Crystal, Space group, System, Method, Remark, low-frequency dielectric constant, lab value
double perovskite Ba2CaTeO6, -, at 12 GPa, PBEsol, -, 14.0, -
wurtzite aluminum phosphide, -, at 0.5 GPa, r²SCAN+D3(BJ), -, 9.5, AlP (F-43m) at ambient pressure: static permittivity 9.8 (300 K)
CsCNS, "Pnma, no. 62", +1.2% shear strain between [010] and [001], PBEsol, -, 6.0, -
titanium dioxide (TiO2), "P3_221, no. 154", -, LDA, -, 7.8, "TiO2 (rutile, P42/mnm): static permittivity 96"
argutite (germanium dioxide), -, -0.5% biaxial strain in the (001) plane, PBE+D3(BJ)-ATM, -, 14.3, "unstrained GeO2 (P42/mnm): static permittivity 14.5 (single crystal, in the basal plane, infrared reflectance)"
wurtzite gallium phosphide, -, -, r²SCAN+D3(BJ)-ATM, -, 11.0, "GaP (zincblende, F-43m): static permittivity 11.1 (298 K)"
ferroelectric orthorhombic zirconia, -, at 7.5 GPa, PBEsol, -, 23.4, ZrO2 (phase not stated) at ambient pressure: static permittivity 25 (approximate value)
AlBN2, P3m1, -0.8% biaxial strain in the (0001) plane, PBEsol, -, 10.1, -
VCoSi, "F-43m, no. 216", -3% biaxial strain in the (001) plane, PBEsol, doubtful, 41.8, -
zinc silicon nitride (ZnSiN2), "P3m1, no. 156", -, PBE, doubtful, 11.1, -
tungsten disulfide (WS2), "P6_3/mmc, no. 194", +2% uniaxial strain along [11-20], PBE+D3(BJ), -, 11.8, -
Y2O3, R-3c, -, PBE, -, 16.8, Y2O3 (Ia-3): static permittivity 15 (gate dielectric)